Computed values

PdNiSi2 (No. 31), (100) face, 10.1 Å thin film; DFT-PBE; calculated band gap Eg: 0.0 eV
Mg2SnBr6 (No. 12); r2SCAN+D3(BJ); effective mass of electrons: 1.17 m_0
cadmium oxide (No. 216), (110) face, 10.6 Å thin film; DFT (LDA); IP: 6.1 eV
zinc-blende gallium phosphide (No. 216), neutral missing P atom, supercell of 32 atoms; DFT-PBE; avg. 1NN radial relaxation around the defect (+ outward, − inward): -0.162 angstrom; maximum atomic displacement in the host lattice: 0.162 angstrom
VCr2O6 (No. 136), (001) face, 17.1 Å thin film; DFT-PBEsol; surface energy per unit area: 1.5 J/m2
ordered In0.5Ga0.5S (No. 160), 2D sheet, 1 layer thick; r2SCAN+rVV10; calculated band gap Eg: 2.5 eV
Cr2Si2TeS5, sheet; DFT-HSE06 (remark: not the ground state); highest spin magnetic moment among all atomic sites: 3.183 μ_B
Pb2LaPO6 (No. 225); DFT-PBEsol; volume per atom: 13 Å^3/atom
WSSe (Imm2), sheet, 2 layers; PBE+D3(BJ); calculated lowest direct bandgap: 1.487 eV; vs experimental value: WSSe (alloy, P63/mmc): optical gap 1.77 eV (1 layer, micro-photoluminescence peak)
Au3In (I4/mmm), (100) surface, 8.3 Å film; revPBE; WF: 4.5 eV
MgCdSnSiO6 (No. 146), neutral Cd on the Sn site, 70-atom cell, chemical potentials of the pure elements; DFT (LDA) (remark: doubtful: it includes the strain energy of another functional's geometry); formation energy E_f: 4.9 eV
CsRbO2 (Imm2), (100) surface, 10.5 Å film; HSE06@PBE; electron affinity: 0.9 eV
PdAl2 (No. 225), (311) face, 7.1 Å thin film; DFT-r2SCAN; WF: 4.5 eV
Hg3SSeBr2 (No. 5); DFT-PBE; formation energy: -0.4 eV atom⁻¹
ordered CsBr0.5I0.5 (No. 123); DFT-PBE; effective mass of electrons: 0.29 m_0
InAl3Sb2As2 (No. 5), S-for-Sb substitution, substitution level 1/8; DFT-PBEsol; unit cell dimension a: 13.19 angstrom; lattice constant b: 6.005 angstrom; lattice parameter c: 6.004 angstrom; average distance from the dopant site to its 4 nearest neighbors: 2.525 angstrom; relative change in mean atomic volume: -1.665 %